- monoclinic Co2Na3SbO6 (C2/m): HSE06 high-frequency relative permittivity 3.37, optical refractive index 1.83, birefringence Δn 0.211, electronic zero-frequency reflectivity R(0) 0.087, electronic polarizability volume 14.0 Å³ per formula unit
- HgP2 (Pna21): r2SCAN high-frequency relative permittivity 11.7, ionic permittivity 3.85, optical refractive index 3.41, birefringence Δn 0.039, electronic zero-frequency reflectivity R(0) 0.299, electronic polarizability volume 12.9 Å³ per formula unit
- orthorhombic potassium zirconium vanadium fluoride (KZrVF7) (Pnna): r2SCAN+U and HSE06 high-frequency relative permittivity 2.27, ionic permittivity 5.28, optical refractive index 1.51, birefringence Δn 0.021, electronic zero-frequency reflectivity R(0) 0.041, electronic polarizability volume 9.99 Å³ per formula unit
- monoclinic C7H3KN2O6 (C2/c): r2SCAN and r2SCAN+rVV10 high-frequency relative permittivity 2.76, ionic permittivity 1.41, optical refractive index 1.66, birefringence Δn 0.365, electronic zero-frequency reflectivity R(0) 0.062, electronic polarizability volume 19.1 Å³ per formula unit
- MnSb2O4 (P42/mbc): r2SCAN+U and HSE06 high-frequency relative permittivity 4.22, ionic permittivity 6.02, optical refractive index 2.05, birefringence Δn 0.079, electronic zero-frequency reflectivity R(0) 0.119, electronic polarizability volume 14.2 Å³ per formula unit
- orthorhombic Ca3GeSe4 (Pmm2): HSE06 high-frequency relative permittivity 7.41, optical refractive index 2.72, birefringence Δn 0.360, electronic zero-frequency reflectivity R(0) 0.214, electronic polarizability volume 32.8 Å³ per formula unit
- monoclinic ZnSb2F8 (C2/m): r2SCAN and r2SCAN+rVV10 high-frequency relative permittivity 2.83, ionic permittivity 9.62, optical refractive index 1.68, birefringence Δn 0.097, electronic zero-frequency reflectivity R(0) 0.065, electronic polarizability volume 14.0 Å³ per formula unit
- monoclinic La3AsO3 (C2/m): r2SCAN high-frequency relative permittivity 6.97, ionic permittivity 21.0, optical refractive index 2.64, birefringence Δn 0.421, electronic zero-frequency reflectivity R(0) 0.203, electronic polarizability volume 23.5 Å³ per formula unit
- rhombohedral InPF6 (R-3m): r2SCAN high-frequency relative permittivity 2.32, optical refractive index 1.52, birefringence Δn 0.007, electronic zero-frequency reflectivity R(0) 0.043, electronic polarizability volume 8.76 Å³ per formula unit, maximum polar-mode LO frequency ωLO 898 cm-1
- orthorhombic HgAg2SI2 (Cmc21): r2SCAN and r2SCAN+rVV10 high-frequency relative permittivity 5.51, ionic permittivity 3.38, optical refractive index 2.35, birefringence Δn 0.157, electronic zero-frequency reflectivity R(0) 0.162, electronic polarizability volume 26.3 Å³ per formula unit
- Ba4Co3NbO12 (P1): r2SCAN+U and PBEsol+U high-frequency relative permittivity 7.21, ionic permittivity 16.2, optical refractive index 2.68, birefringence Δn 0.357, electronic zero-frequency reflectivity R(0) 0.209, electronic polarizability volume 41.5 Å³ per formula unit
- orthorhombic strontium copper oxide (Sr2Cu3O5) (Cmmm): HSE06 high-frequency relative permittivity 4.70, optical refractive index 2.17, birefringence Δn 0.532, electronic zero-frequency reflectivity R(0) 0.136, electronic polarizability volume 17.3 Å³ per formula unit
- monoclinic CdBiSe2I (C2/m): r2SCAN and r2SCAN+rVV10 high-frequency relative permittivity 9.45, ionic permittivity 25.5, optical refractive index 3.07, birefringence Δn 0.477, electronic zero-frequency reflectivity R(0) 0.259, electronic polarizability volume 25.7 Å³ per formula unit
- monoclinic cesium iron oxide (Cs4Fe2O5) (C2/c): HSE06 high-frequency relative permittivity 3.28, optical refractive index 1.81, birefringence Δn 0.147, electronic zero-frequency reflectivity R(0) 0.083, electronic polarizability volume 25.7 Å³ per formula unit
- K2Li(NH2)3 (P42/m): r2SCAN high-frequency relative permittivity 2.53, ionic permittivity 8.33, optical refractive index 1.59, birefringence Δn 0.026, electronic zero-frequency reflectivity R(0) 0.052, electronic polarizability volume 11.0 Å³ per formula unit
- monoclinic SnMnCu2SeS3 (Cm): HSE06 high-frequency relative permittivity 7.17, optical refractive index 2.68, birefringence Δn 0.119, electronic zero-frequency reflectivity R(0) 0.208, electronic polarizability volume 27.1 Å³ per formula unit
- orthorhombic scandium niobium iridium antimonide (ScNbIr2Sb2) (Pmn21): r2SCAN high-frequency relative permittivity 15.9, ionic permittivity 6.98, optical refractive index 3.99, birefringence Δn 0.019, electronic zero-frequency reflectivity R(0) 0.359, electronic polarizability volume 24.3 Å³ per formula unit
- monoclinic AgC5O3NH4S (C2): HSE06 high-frequency relative permittivity 3.05, optical refractive index 1.75, birefringence Δn 0.252, electronic zero-frequency reflectivity R(0) 0.074, electronic polarizability volume 15.2 Å³ per formula unit
- trirutile-type Ta2MgO6: HSE06 high-frequency relative permittivity 4.37, optical refractive index 2.09, birefringence Δn 0.091, electronic zero-frequency reflectivity R(0) 0.125, electronic polarizability volume 13.0 Å³ per formula unit [measured: refractive index 2.07 (in the basal plane, direct focusing in a polarizing microscope)]
- anticotunnite Li2S: r2SCAN high-frequency relative permittivity 4.09, ionic permittivity 9.83, optical refractive index 2.02, birefringence Δn 0.019, electronic zero-frequency reflectivity R(0) 0.114, electronic polarizability volume 5.23 Å³ per formula unit
- monoclinic barium yttrium tungsten oxide (Ba2YWO6) (C2/m): HSE06 high-frequency relative permittivity 4.53, optical refractive index 2.13, birefringence Δn 0.088, electronic zero-frequency reflectivity R(0) 0.130, electronic polarizability volume 19.3 Å³ per formula unit
- Ag5BiF8 (I-4): r2SCAN high-frequency relative permittivity 3.83, ionic permittivity 13.3, optical refractive index 1.96, birefringence Δn 0.031, electronic zero-frequency reflectivity R(0) 0.105, electronic polarizability volume 22.7 Å³ per formula unit
- tetragonal BaSiP2 (I-42d): r2SCAN and r2SCAN+rVV10 high-frequency relative permittivity 9.07, ionic permittivity 5.72, optical refractive index 3.01, birefringence Δn 0.295, electronic zero-frequency reflectivity R(0) 0.251, electronic polarizability volume 17.0 Å³ per formula unit
- monoclinic CaSrGeS4 (P21/m): r2SCAN (remark: has imaginary modes) high-frequency relative permittivity 4.67, optical refractive index 2.16, birefringence Δn 0.020, electronic zero-frequency reflectivity R(0) 0.135, electronic polarizability volume 22.3 Å³ per formula unit, maximum polar-mode LO frequency ωLO 458 cm-1
- tetragonal chromium tin molybdenum oxide (CrSnMoO6) (P42nm): r2SCAN+U and HSE06 high-frequency relative permittivity 5.53, ionic permittivity 13.6, optical refractive index 2.35, birefringence Δn 0.145, electronic zero-frequency reflectivity R(0) 0.162, electronic polarizability volume 14.3 Å³ per formula unit
- trigonal silver nickel chromium fluoride (AgNiCrF6) (P-31c): r2SCAN+U and HSE06 high-frequency relative permittivity 2.41, ionic permittivity 2.78, optical refractive index 1.55, birefringence Δn 0.051, electronic zero-frequency reflectivity R(0) 0.047, electronic polarizability volume 9.31 Å³ per formula unit
- NaCoH2BP2O9 (P21/c): r2SCAN+U and HSE06 high-frequency relative permittivity 2.48, ionic permittivity 3.03, optical refractive index 1.57, birefringence Δn 0.027, electronic zero-frequency reflectivity R(0) 0.050, electronic polarizability volume 13.4 Å³ per formula unit
- orthorhombic YLiSiO4 (Pnma): HSE06 high-frequency relative permittivity 2.91, optical refractive index 1.70, birefringence Δn 0.036, electronic zero-frequency reflectivity R(0) 0.068, electronic polarizability volume 7.76 Å³ per formula unit
- trigonal barium gallium tin hydride (BaGaSnH) (P3m1): r2SCAN high-frequency relative permittivity 15.6, ionic permittivity 4.69, optical refractive index 3.95, birefringence Δn 1.060, electronic zero-frequency reflectivity R(0) 0.355, electronic polarizability volume 19.2 Å³ per formula unit
- tetragonal nickel titanium molybdenum oxide (NiTiMoO6) (P42nm): HSE06 high-frequency relative permittivity 6.64, optical refractive index 2.58, birefringence Δn 0.080, electronic zero-frequency reflectivity R(0) 0.194, electronic polarizability volume 14.9 Å³ per formula unit
- trigonal calcium silver gallium fluoride (CaAgGaF6) (P-31c): r2SCAN high-frequency relative permittivity 2.27, optical refractive index 1.51, birefringence Δn 0.037, electronic zero-frequency reflectivity R(0) 0.041, electronic polarizability volume 9.21 Å³ per formula unit, maximum polar-mode LO frequency ωLO 540 cm-1
- monoclinic lithium aluminum chloride (LiAlCl4) (P21/c): HSE06 high-frequency relative permittivity 2.48, optical refractive index 1.57, birefringence Δn 0.036, electronic zero-frequency reflectivity R(0) 0.050, electronic polarizability volume 11.6 Å³ per formula unit